crystal  space group  case  functional  remark  atomic volume [A^3/atom]  measured
LuAuO  P4/nmm  -  SevenNet-l3i5+D3(BJ) (machine-learned potential)  -  16.4  -
ZnTlAlSe3Te  #1  -1% biaxial strain in the (001) plane  DFT-HSE06  -  27.7  -
Zr8Fe3Ge  #89  -  PET-OMat-S (machine-learned potential)  doubtful: it relaxed to a cell whose proportions differ from the given one's by over 8%  19.2  -
rock-salt CdS  Fm-3m  -1% biaxial strain in the (110) plane  DFT-PBEsol  -  19.5  unstrained CdS (F-43m): volume 24.81 Å³/atom (diffraction)
Sc2Au2SnGe  #115  -  DFT-PBEsol  -  21.0  -
CdB2TiO6  #148  -  DFT-PBEsol  -  10.1  -
SrBi2S6  #162  +2% uniaxial strain along [1-100]  r2SCAN+SOC  -  28.2  -
Pd2AgAu  P2/m  -  SevenNet-0 (machine-learned potential)  -  16.7  -
LaSe2  Immm  +2.25% biaxial strain in the (010) plane  DFT-r2SCAN  -  30.7  -
rocksalt BaPo  -  -  PET-MAD-S 1.6 (machine-learned potential)  -  45.7  -
AuSnSb2  #65  at 1 GPa  TM  -  24.5  -
MgZn3Zr4Rh4  #107  -2.4% uniaxial strain along [001]  DFT-PBEsol  -  16.2  -